FeAsO₃(SO₄) (P-3) / r²SCAN+U+rVV10 / mass density: 4.09 g/cc / formation energy ΔE_cp relative to the most competing phases: 41 meV per atom
calcium ferrite-type CaAl₂O₄, Fᵢ / the study of a defect (r²SCAN, against HSE06's band edges) / defect formation energy for a midgap Fermi level, minimized over the allowed atomic chemical potentials: 4.92 eV / interstitial incorporation energy of fluorine from its elemental phase, with the Fermi level at the centre of the band gap: 1.10 eV
ScZr7Al6 (P-6m2), (11-24) surface / DFT (r2SCAN) / vacuum work function: 3.85 eV
SrLa12Sn2TcO24 (P-1) / hybrid DFT (HSE06) / calculated E_g: 1.68 eV
CaMn₃GaAl₇Te₁₆ (P1) / hybrid DFT (HSE06) / calculated E_g: 2.06 eV
Cs₂PbSe₂ (P2₁/c) / r²SCAN+rVV10 / bulk modulus B_0: 13 GPa
P₂₀S₃ (Pc) / r²SCAN+rVV10 / mean atomic volume: 21.0 Å³/atom
AgMgZnAlTe₄ (Pc) / r²SCAN+rVV10 / mean atomic volume: 30.5 Å³/atom
NaBiO3 (R-3c) / DFT (r2SCAN) / calculated E_g: 1.62 eV [experiment: NaBiO3 (R-3): band gap = 2.53 eV]
wurtzite-derived Mg₂SbN₃ / the study of doping limits (r²SCAN, against HSE06's band edges) / p-type pinning level E_pin − E_VBM: 0.89 eV / n-type Fermi-level pinning position below the conduction band edge: -0.63 eV
indium telluride chloride (P2₁3) / hybrid DFT (HSE06) / calculated E_g: 2.24 eV
Sc₃ThZrCN₄ (Cm) / DFT (r2SCAN) / enthalpy of formation: -1.71 eV per atom
Bi₂₃AuAl₈O₄₈ (Pm) / r²SCANh / calculated band gap including spin-orbit coupling: 2.61 eV / mass density: 8.24 g/cc / formation energy ΔE_cp relative to the most competing phases: 95 meV per atom
calcium uranate (R-3m) / r²SCAN+rVV10 / enthalpy of formation: -3.52 eV per atom [experiment: formation enthalpy = -2002 kJ/mol, or -3.458 eV/atom]
η8-Cu₅Sn₄ / DFT (r2SCAN) / bulk modulus B_0: 95 GPa
Tl₂Mn₂O₇ (Fd-3m) / DFT (r2SCAN) / enthalpy of formation: -1.47 eV per atom